Computed values

Q: What does GFN1-xTB (tight binding) give for rhombohedral InGa₃P₃Sb in R3m (+0.5% isotropic strain within the (0001) plane)?
A: The volume is 24.6 Å³/atom.

Q: What does MACE-MPA-0+D3(BJ) (machine-learned potential) give for triclinic NaLa₂TaS₄O₂ in P1 (remark: doubtful)?
A: The elastic Debye temperature is 268.8 K.

Task: estimate the LDA result for hexagonal MoSTe in P6̄m2.
Answer: volume 20.5 Å³/atom

Q: What does r2SCAN give for cubic BN in F4̄3m (-1.5% uniaxial deformation along [111], cell otherwise fixed)?
A: The mean distance to the nearest neighbour is 1.543 Å, the shortest distance from N to its first shell of neighbours is 1.543 Å and the longest distance from N to its first shell of neighbours is 1.562 Å.

Task: estimate the HSE06 result for orthorhombic Pd₂InGa in Cmmm.
Answer: calculated band gap 0.00 eV

Q: What does PET-MAD-S 1.6 (machine-learned potential) give for cubic Cu₇AgP₄ in P4̄3m?
A: The shear modulus (Hill average) is 34.06 GPa, the Young's modulus (Hill average) is 93.11 GPa, the highest zone-centre vibration of the computed cell is 352.9 cm⁻¹, the energy of mixing from Cu2P and Ag2P in the Fm-3m structure is 33.72 meV/atom, the Poisson's ratio (Hill average) is 0.367 and the longitudinal speed of sound in a polycrystal is 4.944 km/s.

Q: What does PBEsol give for Ti2ZnGa in P4/mmm?
A: The formation energy is -0.38 eV/atom.

Q: What does r2SCAN+D3(BJ)+SOC give for tetragonal SrMgAgSn₂ in I4̄m2 ([001] axis strained uniaxially by -3%)?
A: The volume is 25.7 Å³/atom.

Task: estimate the rVV10 result for monoclinic C₄O₆ in P2₁/c (at 2 GPa).
Answer: volume 10.2 Å³/atom

Q: What does LDA give for tetragonal RbBrF in I4/mmm?
A: The calculated smallest direct gap is 2.244 eV.

Q: What does PBEsol give for monoclinic Ag₂H₆P₂IBr in Pm?
A: The lowest optical phonon at the zone centre (negative if imaginary) is 23.03 cm⁻¹, the mean electronic relative permittivity is 4.509 and the long-wavelength refractive index (mean over directions) is 2.123.

Q: What does r2SCAN give for tetragonal Zr₄Ta₄Se₃S in I4mm (at the lattice parameters of Ti₄Ta₄Se₃S)?
A: The density of states within about 0.4 eV of the Fermi level is 0.457 states/eV per atom.

Task: estimate the PBEsol result for monoclinic CaZnIn in C2/m.
Answer: volume 23.0 Å³/atom

Q: What does r2SCAN give for chalcostibite CuSbS₂ in Pnma (at 2 GPa)?
A: The volume is 20.2 Å³/atom.
Experiment gives CuSbS2 (Pnma) at ambient pressure a volume of 20.69 Å³/atom (diffraction).

Task: estimate the PET-MAD-S 1.6+D3(BJ) (machine-learned potential) result for hexagonal CsCaP in P6̄2m.
Answer: formation energy -0.32 eV/atom

Task: estimate the PBEsol result for trigonal NbZr₃Ti₂N₆ in P3̄m1.
Answer: lowest optical phonon at the zone centre (negative if imaginary) 102.0 cm⁻¹